Computed values

silicon carbide (SiC) (#156) | r2SCAN meta-GGA | cell volume per atom: 10.5 Å^3/atom [experimental value: SiC (24-layer polytype, R3m): volume = 10.37 Å³/atom (diffraction)]
Pb4BiFeTi4O15 (Cmm2) | r²SCAN+U | formation energy per atom: -2.34 eV/atom
(10-3) ZnIr₂S₄ surface (#12) | r2SCAN meta-GGA | γ_surf: 0.60 J/m2
VAl₄ (#11), without spin polarization | r2SCAN meta-GGA | cell volume per atom: 15.4 Å^3/atom
Ta5Re2Pt2 (I4/mmm) | r2SCAN meta-GGA | theoretical density: 18.50 g/cm3 | energy above the convex hull of competing phases: 30 meV/atom | cohesive energy of the solid: 7.89 eV/atom | total density of states (TDOS) at EF: 0.31 per eV per atom
Hf₂GaAl (#12) | r2SCAN meta-GGA | vF (rms): 4.02 10⁵ m/s | ωp (E ∥ a): 2.19 eV | plasma frequency along the b axis: 3.86 eV | plasma energy along the c direction: 3.00 eV
CuSbSe (#62) | r2SCAN meta-GGA | modulus of rigidity: 25 GPa | elastic modulus: 65 GPa
Li₃Ti₃Ta₅Ir₈Si₈ (#25) | r2SCAN meta-GGA | theoretical density: 11.26 g/cm3 | energy above the convex hull of competing phases: 27 meV/atom | cohesive energy of the solid: 6.53 eV/atom